Fe5CdO8 [I-4m2] was studied in PBE+U, where its mean atomic volume equals 11.8 Å³/atom. HfSnO₄ [Cmmm] (+2.4% strain along [100], no Poisson relaxation) was studied in HSE06@PBE, where its calculated VBM–CBM gap equals 3.93 eV. BaNiF₄ [Cmc2₁] (ε_[100] = -1.5%, uniaxial) was studied in PET-OMat-S (machine-learned potential), where its mean atomic volume equals 15.3 Å³/atom. When unstrained BaNiF4 (Cmc21) is measured, the volume is 14.59 Å³/atom (296 K, diffraction). Within LDA, Pt₄PdNi₃Si₈ [Pm] ((001) in-plane biaxial strain of -2.4%) is found to have a DOS within ~0.4 eV of EF of 0.274 states/eV per atom, an elastic strain energy of 15.14 meV per atom and a half-trace of the in-plane stress tensor (compression negative) of -7.343 GPa.